| crystal | space group | experiment | theory | remark | result |
|---|---|---|---|---|---|
| NbNi3 | Pmmn | a = 4.26, b = 5.116, c = 4.565 Å (diffraction, on the paper's own axes) | DFT (PBEsol) | - | lattice parameter along the a axis 4.198 Å; b-axis length 5.049 Å; lattice constant c 4.497 Å |
| wurtzite InN | P63mc | a = 3.533, c = 5.693 Å (hexagonal) | BEEF-vdW | - | lattice parameter along the a axis 3.595 Å; lattice constant c 5.819 Å |
| intermetallic RuIn$_3$ | P4$_2$/mnm | a = 6.995, c = 7.236 Å (powder X-ray diffraction) | MS2 | - | lattice parameter along the a axis 6.988 Å; lattice constant c 7.237 Å |
| B3 Cd4 Gd1 O10 | Cm | - | HSE06+D3 | - | lattice parameter along the a axis 7.878 Å; b-axis length 15.607 Å; lattice constant c 3.507 Å; unit cell parameter beta 100.06 degrees |
| tetragonal Nb$_5$Ge$_3$ | - | a = 10.14, c = 5.15 Å (W5Si3 type, phase composition given as NbGe0.54) | HSEsol | - | lattice parameter along the a axis 10.091 Å; lattice constant c 5.075 Å |
| CeRu2Si2 (cerium ruthenium silicide) | I4/mmm, tetragonal | a = 4.185, c = 9.794 Å (diffraction) | DFT (r2SCAN) | - | lattice parameter along the a axis 4.202 Å; lattice constant c 9.716 Å |
| Cu2MnIn | Fm-3m | a = 6.206 Å (L21, 298 K) | HSE06+D3 | - | lattice parameter along the a axis 6.146 Å |
| Ca1 N2 Si1 | Pbca | a = 5.123, b = 10.207, c = 14.823 Å (150 K, X-ray diffraction, on the paper's own axes) | DFT (LDA) | - | lattice parameter along the a axis 5.053 Å; b-axis length 10.054 Å; lattice constant c 14.683 Å |
| L12 Cu$_3$Au | - | a = 3.747 Å (L1_2, ordered) | vdW-DF-cx | - | lattice parameter along the a axis 3.728 Å |
| pyrite-type OsSe$_2$ | - | a = 5.946 Å (experimental value quoted from Stassen and Heyding 1968) | r²SCAN+rVV10 | - | lattice parameter along the a axis 5.958 Å |
| spinel CoCr$_2$O$_4$ | Fd$\bar{3}$m | a = 8.34 Å (H1_1 (spinel type), diffraction) | optB88-vdW | - | lattice parameter along the a axis 8.320 Å |
| cubic Laves phase CePt$_2$ | - | a = 7.73 Å (polycrystal, X-ray diffraction) | B3LYP | - | lattice parameter along the a axis 7.905 Å |
| KPb2Cl5 | P21/c | - | r²SCAN+D3 | it relaxed far from the starting structure | lattice parameter along the a axis 8.814 Å; b-axis length 7.899 Å; lattice constant c 12.452 Å; unit cell parameter beta 89.99 degrees |
| MgAl$_2$O$_4$ spinel | - | a = 8.08 Å | BLYP | - | lattice parameter along the a axis 8.209 Å |
| rutile GeO2 | P42/mnm | a = 4.4, c = 2.87 Å (C4 (rutile) type) | vdW-DF3-opt2 | - | lattice parameter along the a axis 4.441 Å; lattice constant c 2.897 Å |
| alpha′-NaV$_2$O$_5$ | - | a = 3.61, b = 11.311, c = 4.8 Å (295 K, diffraction, on the paper's own axes) | RPBE | - | lattice parameter along the a axis 3.626 Å; b-axis length 11.478 Å; lattice constant c 5.337 Å |